| Crystal | Space group | Case | experiment | Method | Rigidity modulus [GPa] | Young modulus [GPa] |
|---|---|---|---|---|---|---|
| NbMo | Pm-3m, no. 221 | - | - | r2SCAN | 78 | 209 |
| RbSc$_3$S$_4$ | P6$_3$/mmc, no. 194 | - | - | r2SCAN+rVV10 | 42 | 106 |
| Ti$_3$H$_2$ | Immm, no. 71 | - | - | r2SCAN | 44 | 118 |
| SmCuAl$_3$ | I4mm, no. 107 | - | - | r2SCAN | 58 | 144 |
| In2SiTe | I-42d | - | - | r2SCAN+rVV10 | 22 | 58 |
| SrMg$_2$Pt | Cmcm, no. 63 | - | - | r2SCAN+rVV10 | 23 | 59 |
| Ti9C2N4 | P-3c1 | - | - | r2SCAN | 122 | 312 |
| K$_4$SnSe$_4$ | Pnma, no. 62 | - | - | r2SCAN+rVV10 | 9 | 23 |
| BaCu2Se2 | I4/mmm | - | - | r2SCAN | 22 | 60 |
| Mg8V5O16 | P1 | - | - | r2SCAN+U | 87 | 221 |
| VAs | P63/mmc | - | - | r2SCAN+rVV10 | 82 | 198 |
| B2 TiCo | Pm-3m, no. 221 | nonmagnetic calculation | TiCo (Pm-3m): shear modulus = 54 GPa, Young's modulus = 143 GPa | r2SCAN | 27.4 | 78.6 |
| MnNiSi | Pnma | - | - | r2SCAN+rVV10 | 91 | 231 |
| CaLaPd$_4$Si$_4$ | P4/mmm, no. 123 | - | - | r2SCAN | 52 | 138 |
| ScIrAs | P-62m, no. 189 | - | - | r2SCAN | 77 | 201 |
| LiCuO | I4/mmm, no. 139 | - | - | r2SCAN | 36 | 93 |
| Sr$_3$Ni$_4$As$_4$ | Immm, no. 71 | - | - | r2SCAN+rVV10 | 43 | 110 |
| CuNbO$_3$F | P-1, no. 2 | - | - | r2SCAN | 45 | 116 |
| Na$_3$AlP$_2$ | Ibam, no. 72 | - | - | r2SCAN | 18 | 45 |
| Bi$_2$GeO$_5$ | Cmc2$_1$, no. 36 | - | - | r2SCAN | 45 | 110 |
| indium bismuthide (InBi) | P4/nmm, no. 129 | - | - | r2SCAN+rVV10 | 17 | 45 |
| Lu4Al2O9 | P21/c | - | - | r2SCAN | 76 | 195 |
| molybdenum mononitride (MoN) | P6$_3$/mmc, no. 194 | - | MoN (P63mc): shear modulus = 190 GPa (ultrasonic sound velocities) | r2SCAN | 225 | 562 |
| carbonyl diazide (CON$_6$) | Pnma, no. 62 | - | - | r2SCAN+rVV10 | 6 | 17 |